Within PET-OMAD-S (machine-learned potential), IrRu6 [R-3m] is found to have a mean atomic volume of 13.5 Å³ per atom.
Within r²SCAN, Ag2CdGeSSe3 [Cm] is found to have a computed E_gap of 0.41 eV.
Sr2RuPdZn [Imm2] was studied in PBEsol, where its mean atomic volume equals 22.4 Å³ per atom.
CrB-type NbB (+1% (010) biaxial strain) was studied in r²SCAN, where its cell parameter a equals 3.329 Å, its cell parameter along the b axis equals 8.704 Å, its lattice parameter c equals 3.198 Å, its calculated density equals 7.434 g/cc, its ⟨dNN⟩ equals 2.164 Å and its minimum distance from Nb to its nearest neighbors equals 2.427 Å. Experiment gives NbB (Cmcm) a = 3.297, b = 8.722, c = 3.165 Å (on the paper's own axes). Experiment gives unstrained NbB (Bf, orthorhombic, Cmcm) a density of 7.6 g/cm³.
Within HSE06, Ge4Sb2S7 [R-3m] is found to have a computed minimum vertical band gap of 0.569 eV.
Within r²SCAN, Cu3AgNb4O12 [P1] (at 2.5 GPa) is found to have a mean atomic volume of 11.2 Å³ per atom.
Rb3VTe4 [I-43m] was studied in r²SCAN+D3(BJ)-ATM, where its conduction-band effective mass equals 0.99 m0.
Within HSE06, Pt2Pd3Si4 [P3m1] is found to have a mean atomic volume of 15.9 Å³ per atom.
Within r²SCAN, LiAcFeH6 [P3m1] (-0.5% [0001] uniaxial strain) is found to have a computed E_gap of 1.11 eV.
Mo6MnFeAl4C4 [Cm] was studied in MACE-MPA-0 (machine-learned potential), where its mean atomic volume equals 12.5 Å³ per atom.
Within r²SCAN, In4AlP3As2 [I-4m2] is found to have a shear sound speed (polycrystalline) of 2.735 km/s and a Debye temperature ΘD from the average sound velocity of 307.6 K.
Ti2Ta2Nb2C3 [C2/m] was studied in MACE-MPA-0 (machine-learned potential), where its mean atomic volume equals 13.7 Å³ per atom.
Li7Cu [Fm-3m] was studied in PBEsol, where its bulk elastic modulus equals 19 GPa.
Within r²SCAN, Sr2RuCoO6 [C2/m] is found to have a density of electronic states g(E) within roughly 0.2 eV on either side of the Fermi level of 1.059 states/eV per atom.
HgIn4As4Te [R3m] was studied in LDA (remark: doubtful: it includes the strain energy of another functional's geometry), where its formation energy equals -0.19 eV per atom.
Hf6ZnAl5 [Cmmm] was studied in BEEF-vdW, where its density of electronic states g(E) within roughly 0.4 eV on either side of the Fermi level equals 0.743 states/eV per atom.